C6H4CuN2O10 (C2/c): calculated and measured properties

Volume. Calculations give 9.59 Å³/atom with r2SCAN+U+rVV10 and 9.58 Å³/atom with r2SCAN+rVV10. In the lab it is 10.21 Å³/atom (293 K, diffraction).